Computed values

PtInF<sub>6</sub> (#2) by LDA → mean density of states in a window of roughly ±0.4 eV centred on E<sub>F</sub> 0.338 states/eV per atom
AgAu<sub>3</sub>Sn(001) slab (#15), 9.7 Å thick by optB88-vdW (remark: doubtful: the cells may differ in a second way, such as a distortion that only some of them made, so their differences needn't come from the stated change) → mean density of states in a window of roughly ±0.2 eV centred on E<sub>F</sub> 0.281 states/eV per atom
Hf<sub>4</sub>SnSe<sub>8</sub>Te<sub>2</sub> (#156), As on the Te site (site 1 of 2), 1 out of 6 by r²SCAN+D3(BJ) → substitution energy E<sub>sub</sub> 1.07 eV
In3PAs2 (Imm2) by PET-MAD-S 1.6 (machine-learned potential) (remark: without LO-TO splitting) → ω<sub>max</sub>(Γ) 305 1/cm
scheelite-type BaMoO4 (I41/a), Sn substituting for Mo, 1 in 8 by r2SCAN → substitution energy E<sub>sub</sub> 8.20 eV
ordered In<sub>0.6</sub>Ga<sub>0.4</sub>P(100) slab (#119), 8.0 Å thick by HSE06 → surface energy γ 0.70 J m⁻²
rhombohedral Al<sub>4</sub>C<sub>3</sub> (#166), Sb on the Al site (site 1 of 2), 1 out of 28 by MACE-MPA-0 (machine-learned potential) → substitution energy E<sub>sub</sub> 2.67 eV
GaAl<sub>3</sub>As<sub>3</sub>Bi (#160) by HSE06 → computed bandgap energy 0.89 eV
RaGaAs (P3m1), (11-20) surface, 8.7 Å film by SG4 → electron affinity 2.70 eV
Mg3ZnAl3 (P63/m), Ga substituting for Al, 1 in 12 by r²SCAN+SOC (remark: doubtful: it includes the strain energy of another functional's geometry) → substitution energy E<sub>sub</sub> -0.12 eV
Pd3Ni3Ge2Si (P31m), neutral N interstitial, 27-atom cell by HSE06 → mean density of states in a window of roughly ±0.4 eV centred on E<sub>F</sub> 0.228 states/eV per atom
wurtzite InAs (#186), Y on the In site, 1 out of 18 by r2SCAN → computed widest DOS gap near the Fermi level E<sub>F</sub> 0.355 eV, computed occupied-unoccupied gap 0.355 eV [observed: InAs (wurtzite, P63mc): band gap 0.48 eV (nanostructure, 10 K, polarized photocurrent spectroscopy)]
Ta<sub>2</sub>Se (#129), Mg on the Ta site (13-fold site), 1 out of 16 by rVV10 → substitution energy E<sub>sub</sub> -0.24 eV
ordered In<sub>0.5</sub>Ga<sub>0.125</sub>Al<sub>0.375</sub>Sb (#8) by PET-OMAD-S+D3(BJ) (machine-learned potential) → Voigt–Reuss–Hill shear modulus 22.62 GPa, Hill-averaged Young's modulus 58.96 GPa, Poisson's ratio (Voigt–Reuss–Hill average) 0.304, empirically predicted hardness H<sub>V</sub> 3.415 GPa
Sr<sub>4</sub>In<sub>2</sub>N (#141), P on the N site, 1 out of 4 by PBEsol → mean density of states in a window of roughly ±0.4 eV centred on E<sub>F</sub> 0.521 states/eV per atom
Mg<sub>2</sub>NbIn (#123), neutral In-site vacancy, supercell of 32 atoms by PBEsol → mean density of states in a window of roughly ±0.4 eV centred on E<sub>F</sub> 0.478 states/eV per atom
YAu8Al2 (C2/m), (110) surface, 8.1 Å film by PBEsol → mean density of states in a window of roughly ±0.2 eV centred on E<sub>F</sub> 0.321 states/eV per atom
Ba2TiSnO6 (P4/mmm) by GAM → computed bandgap energy 2.05 eV
Cs<sub>2</sub>Sb (#62) by HISS → computed E<sub>g</sub> (direct) 0.942 eV
Ba<sub>3</sub>LaO<sub>4</sub>(100) slab (#139), 13.4 Å thick by PBEsol → computed bandgap energy 0.00 eV
ordered In<sub>0.8</sub>Ga<sub>0.2</sub>As (#160) by PET-OMAD-S (machine-learned potential) → heat of formation -0.20 eV per atom
Y<sub>2</sub>Ni<sub>4</sub>CuP<sub>3</sub> (#115), neutral Cu-site vacancy, supercell of 40 atoms by HSE06 → mean density of states in a window of roughly ±0.4 eV centred on E<sub>F</sub> 0.316 states/eV per atom
Pt<sub>4</sub>Ni(110) slab (#87), 12.9 Å thick by PBEsol → net magnetic moment μ 0.24 μB/atom
In<sub>2</sub>SnTeO<sub>8</sub>(010) slab (#65), 10.5 Å thick by r²SCAN+D3(BJ)-ATM → electron affinity 5.97 eV